First-principles data

Q: What does PET-OMat-S (machine-learned potential) give for Co₄SSe₃ (Pmn2₁, no. 31) (remark: without LO-TO splitting)?
A: The maximum zone-center phonon frequency (no LO-TO splitting) is 458 cm^-1.

Task: estimate the r2SCAN result for MoRh₆Sn intermetallic (P4/mmm, no. 123) (+2% (001) biaxial strain).
Answer: cell volume per atom 14.9 Å3/atom

Q: What does r2SCAN give for alpha-CV₂ (under 5 GPa)?
A: The reflectance R at λ = 589 nm is 57.33 %, the index of refraction n for 589 nm light is 3.760, the absorption index k at 589 nm is 3.548, the index of refraction n for 193 nm light is 2.094 and the absorption index k at 193 nm is 2.720.

Q: What does r2SCAN give for FeSnAl intermetallic (I4mm, no. 107) (lattice fixed to that of FeGaAl)?
A: The density of states N(E) averaged over approximately E_F ± 0.2 eV is 0.143 states/eV per atom, the electron spin polarization in an energy window around E_F is 99.58 % and the largest atomic spin magnetic moment is 1.180 μ_B.

Q: What does SevenNet-l3i5 (machine-learned potential) give for Na2PbMnP2O8 (P-3m1)?
A: The lowest optical-branch frequency at the BZ center (negative for an imaginary mode) is -109.5 cm^-1.

Task: estimate the LDA result for SrGe₂I₆ (C2/m, no. 12).
Answer: electron effective mass 0.42 mₑ

Task: estimate the PBEsol result for Co₃Ni₂ intermetallic (P4/mmm, no. 123) (+0.75% (110) biaxial strain).
Answer: out-of-plane strain ε_⊥ for the (110) orientation -0.895 %

Q: What does HSE06 give for CuZnHgBS₄ (I4̄, no. 82) (lattice fixed to that of CuZnHgBSe₄)?
A: The electron effective mass is 0.17 mₑ.

As measured, InSb (F-43m) has a formation enthalpy of -30.5 kJ/mol.
Q: What does SCAN give for wurtzite InSb (P63mc)?
A: The ΔH_f is -0.17 eV/atom.

Task: estimate the PBEsol result for Nb₂TaSiGe₅ (C2, no. 5).
Answer: lowest optical-branch frequency at the BZ center (negative for an imaginary mode) 93.76 cm^-1

Task: estimate the MACE-MPA-0 (machine-learned potential) result for Rh₆MnCuGa₈ intermetallic (I4/mmm, no. 139).
Answer: ΔH_f -0.53 eV/atom

Task: estimate the r2SCAN result for Nb₂WMoCo₈ intermetallic (P3m1, no. 156) (remark: doubtful: a missing or small moment may come from starting with too little spin, or none).
Answer: cell volume per atom 12.1 Å3/atom

Task: estimate the PBEsol result for hcp copper (P6₃/mmc, no. 194).
Answer: lowest optical-branch frequency at the BZ center (negative for an imaginary mode) 112.6 cm^-1

In experiments on Ca3SnO (Pm-3m), a = 4.83 Å (cubic antiperovskite).
Task: estimate the r2SCAN result for inverse perovskite Ca₃SnO.
Answer: a 4.826 Å, density ρ 3.765 g cm⁻³, average nearest-neighbor distance 2.613 Å, minimum distance from O to its nearest neighbors 2.413 Å and longest O bond length in the first coordination shell 2.413 Å

Task: estimate the HSE06 result for stannite silver zinc tin sulfide.
Answer: calculated bandgap energy 1.44 eV

Task: estimate the PET-MAD-S 1.6 (machine-learned potential) result for hafnium telluride (Hf₅Te₄) (I4/m, no. 87) (+0.5% (001) biaxial strain).
Answer: cell volume per atom 24.3 Å3/atom

Task: estimate the MACE-MPA-0 (machine-learned potential) result for Pt₂Ag₅Au₅ intermetallic (Pmmm, no. 47) (uniaxial [010] strain of -1%).
Answer: cell volume per atom 17.5 Å3/atom

Q: What does LDA give for InAl₃AsSb₃ (Amm2, no. 38)?
A: The ΔH_f is -0.19 eV/atom.

Q: What does HSE06 give for Mn2Ge (P63/mmc) (no spin)?
A: The density of states N(E) averaged over approximately E_F ± 0.4 eV is 1.244 states/eV per atom.

Task: estimate the LDA result for MoFeIr₂ intermetallic (Pmmm, no. 47) (remark: not the ground state).
Answer: calculated bandgap energy 0.00 eV

Q: What does r2SCAN give for AgCdHgBSe₄ (I4̄, no. 82) (uniaxial [100] strain of +3%)?
A: The strain energy per atom is 2.573 meV/atom and the uniaxial stress (tension positive) is 1.181 GPa.

Q: What does PBEsol give for Pb2Zn2SSe3 (P3m1)?
A: The ΔH_f is -0.44 eV/atom.

Q: What does vdW-DF give for silver copper sulfide (Ag₂CuS₂) (P2₁/c, no. 14)?
A: The ΔH_f is -0.14 eV/atom.

Q: What does LDA give for SbRhF6 (R-3) (remark: doubtful: it includes the strain energy of another functional's geometry)?
A: The ΔH_f is -2.00 eV/atom.

Q: What does LDA give for RuPt intermetallic (Pm3̄m, no. 221)?
A: The cell volume per atom is 14.2 Å3/atom.

Q: What does N12 give for VCuSn2 (P4/mmm) (remark: not the ground state; doubtful)?
A: The θ_D from elastic constants is 208.2 K.

Q: What does RPA@r²SCAN give for TaAl₂ intermetallic (Fddd, no. 70)?
A: The relative total energy (P6422 phase taken as zero) is -23.19 meV/atom.

Task: estimate the PBEsol result for magnesium zinc sulfide (MgZnS₂) (Pmc2₁, no. 26) (-3.6% axial strain along [010] at fixed cross-section).
Answer: electron effective mass 0.22 mₑ

Task: estimate the r2SCAN result for Tl₃SeO₄F (I4/mcm, no. 140) (+2.4% axial strain along [001] at fixed cross-section).
Answer: average nearest-neighbor distance 2.170 Å, minimum distance from O to its nearest neighbors 1.663 Å and longest O bond length in the first coordination shell 1.663 Å

Q: What does HSE06+D3 give for n-butane (C₄H₁₀) (remark: doubtful)?
A: The electron effective mass is 1.99 mₑ.

Task: estimate the SevenNet-0 (machine-learned potential) result for Hg₂Cd₃Se₃Te₂ (R3m, no. 160).
Answer: cell volume per atom 32.7 Å3/atom

Task: estimate the r2SCAN result for Hf₃Si₅C₈ (P3m1, no. 156).
Answer: calculated minimum vertical band gap 1.489 eV